First-principles data

When CdGeN2 (cadmium germanium nitride) (No. 160) is calculated with SevenNet-l3i5 (machine-learned potential), the formation enthalpy is 0.30 eV per atom. We ran PBE on a neutral Be vacancy in BeTa2 (I4/mcm) (24-atom cell, Ta-rich) (remark: doubtful: it includes the strain energy of another functional's geometry) and found that its defect formation enthalpy ΔHf is 1.83 eV. When the (001) face of ferrite (elemental iron) (15.6 Å thick) is calculated with PBE+rVV10L, the magnetization M is 2.43 μB per atom. When M'-yttrium orthotantalate (010) (16.6 Å thick) is calculated with SevenNet-l3i5 (machine-learned potential), the surface energy σ is 0.59 J m-2. When the (001) surface of MoP4 (C2/c) (8.2 Å film) is calculated with LDA, the electronic density of states near the Fermi level (within about 0.2 eV) is 0.391 states/eV per atom. When N replacing O (NO) in rutile titanium(IV) oxide (No. 136) (doped at 1 in 16, biaxially strained by -1.2% in the (001) plane) is calculated with revPBE, the substitution energy E_sub is 4.69 eV. When the (110) surface of LuReNiAl (F-43m) (6.7 Å film) is calculated with PBE+rVV10L, the electronic density of states near the Fermi level (within about 0.2 eV) is 0.993 states/eV per atom. We ran vdW-DF-C09 on Ge replacing Ga (GeGa) in ordered IrIn1.25Ga0.75 (No. 215) (1/6 substitution) (remark: doubtful: it includes the strain energy of another functional's geometry) and found that its substitution energy E_sub is 0.25 eV. We ran MACE-MPA-0 (machine-learned potential) on NaCl (common salt) and found that its VRH shear modulus G is 13.94 GPa, its VRH-averaged elastic modulus E is 34.17 GPa, its elastic stiffness coefficient c11 is 42.83 GPa, its elastic stiffness coefficient c12 is 9.70 GPa, its elastic stiffness coefficient c44 is 12.42 GPa and its ν_VRH is 0.226. In experiments on it, the shear modulus is 15 GPa (halite), the Young's modulus is 39.96 GPa, the C11 is 49.1 GPa (293 K), the C12 is 13.1 GPa (300 K), the C44 is 12.7 GPa (NaCl structure, 298 K, adiabatic) and the Poisson's ratio is 0.255 (rock salt, 295 K, Hill average of measured single-crystal constants, ultrasonic pulse). We ran HSE06@PBE on a free-standing 2D crystal of ordered InTe0.5Se0.5 (No. 156) (1L) (remark: doubtful) and found that its electron affinity is 4.23 eV. We ran HSE06 on Mg replacing Ga (MgGa) in Al2As3Ga (No. 156) (1/4 substitution) (remark: doubtful) and found that its maximum atom-resolved spin moment is 0.000 μ_B. We ran PBE on FeMnTe2 (10-10) (No. 164) (3.6 Å thick) and found that its avg. NN distance rNN is 2.668 Å, its z_max − z_min of the slab's atomic positions is 2.426 Å and its minimum interatomic distance is 2.662 Å. When the (11-20) surface of InGaAlSb3 (P3m1) (6.7 Å film) is calculated with PBEsol, the surface energy σ is 0.53 J m-2. We ran r2SCAN on rutile zinc(II) fluoride and found that its length of lattice vector a is 4.704 Å, its lattice parameter c is 3.127 Å, its volumetric mass density is 4.963 g/cc, its avg. NN distance rNN is 2.017 Å and its mean separation ⟨d⟩ between zinc and its 6 closest neighbors is 2.032 Å. In the lab, it shows a = 4.7, c = 3.13 Å (rutile) and a density of 4.95 g/cm³ (298 K). We ran PBE+D3(BJ) on rocksalt lutetium monosulfide (110) (7.5 Å thick) and found that its calculated E_gap is 0.00 eV. When a neutral O vacancy (VO) (next to 1 Ge, 1 Hf and 1 Ti) in Ge2HfO8Ti (No. 71) (36-atom cell, μi = μi(pure element)) is calculated with r2SCAN, the defect formation enthalpy ΔHf is 5.12 eV. When w-boron nitride is calculated with PBE, the calculated minimum direct band gap is 8.247 eV. As measured, BN (hexagonal (h-BN), P63/mmc) has a smallest direct gap of 6.45 eV (film, doped, 300 K, photocurrent excitation spectroscopy). When a free-standing 2D crystal of alpha-mercury(I) molybdate (2-layer) is calculated with LDA, the orientationally averaged effective hole mass (harmonic average) is 0.792 m_e. When a neutral Sb vacancy (VSb) (6-fold site) in a sheet of SSb2Te2 (35 atoms/cell) is calculated with HSEsol (remark: doubtful: the k-mesh, or the interpolation on it, may be too coarse), the E_vac − E_VBM is 6.28 eV. When a neutral W vacancy (VW) in NbW (No. 65) (32 atoms/cell) is calculated with r2SCAN, the electronic density of states near the Fermi level (within about 0.4 eV) is 0.754 states/eV per atom. When AlGaPSb (No. 8) (with -1.5% equibiaxial strain parallel to (10-10) in the ordered crystal's frame) is calculated with PBEsol, the length of lattice vector a is 7.151 Å, the cell length b is 4.026 Å and the lattice parameter c is 7.044 Å. When ε-indium sulphide (0001) (11.6 Å thick) is calculated with LDA, the surface energy σ is 0.29 J m-2. We ran LDA on Nb2CS2 (R-3m) and found that its electronic density of states near the Fermi level (within about 0.4 eV) is 0.303 states/eV per atom. We ran PBE on neutral Si on the Ge site (SiGe) in GeO6Si2 (No. 5) (36-atom cell, μi = μi(pure element)) (remark: doubtful: it includes the strain energy of another functional's geometry) and found that its defect formation enthalpy ΔHf is -3.47 eV. When a neutral S vacancy (VS) (4-fold site) in a sheet of NiGa2S4 (nickel thiogallate) (28 atoms/cell) is calculated with PBEsol (remark: doubtful), the vacuum work function is 5.06 eV. When ordered Mg0.25Zn0.75O (010) (No. 8) (6.5 Å thick) is calculated with LDA, the E_vac − E_VBM is 6.24 eV. When a free-standing 2D crystal of GaIn3SSe3 is calculated with HSE06, the E_vac − E_VBM is 6.46 eV. We ran r2SCAN on NiSi3TiZr (010) (No. 38) (3.7 Å thick) and found that its electronic density of states near the Fermi level (within about 0.2 eV) is 0.915 states/eV per atom. We ran PBEsol on LiScS2 (P3m1) and found that its calculated max. energy gap near EF is 0.657 eV and its calculated E_LUMO − E_HOMO is 0.657 eV. We ran PBEsol on In2AlGaS6 (R3) (remark: doubtful) and found that its ε∞ (isotropic average) is 9.327 and its static refractive index n(0) averaged over directions is 3.054. When CGe3 (11-20) (No. 156) (7.1 Å thick) is calculated with PBE (remark: doubtful: it includes the strain energy of another functional's geometry), the surface energy σ is 0.26 J m-2. We ran r2SCAN+D3(BJ) on a free-standing 2D crystal of Hf3S5Se (No. 8) (1L) and found that its calculated E_gap is 1.41 eV. Experimentally, bulk Hf3S5Se (alloy, P-3m1) has a band gap of 1.73 eV (300 K, optical absorption edge).